Computed values

| Crystal | Symmetry | Case | lab value | Theory | Volume per atom [Å^3/atom] |
|---|---|---|---|---|---|
| Ho2Ir | Pnma | - | - | r²SCAN | 23.6 |
| orpiment (As2S3) | - | - | volume = 23.14 Å³/atom (diffraction) | r²SCAN+rVV10 | 23.6 |
| ZrCuSiAs | P4/nmm | - | - | r²SCAN | 16.1 |
| TiWO5 | Amm2 | no spin | - | HSE06 | 12.8 |
| La5Rh3 | I-4 | - | - | r²SCAN | 28.5 |
| Na2Zn9Al8 | P63/mmc | - | - | r²SCAN | 16.5 |
| Rb6BaSnNb6O21 | R3 | - | - | PBEsol | 13.4 |
| Cr2TiV2O10 | P42nm | - | - | r²SCAN+U | 9.9 |
| Cu5S2Cl3 | Cm | - | - | r²SCAN | 18.8 |
| Sr2PbTiO6 | P21/c | - | - | r²SCAN | 13.2 |
| Be2Si8C9 | P3m1 | - | - | r²SCAN | 9.9 |
| HfTiCoCu | F-43m | - | - | r²SCAN | 15.2 |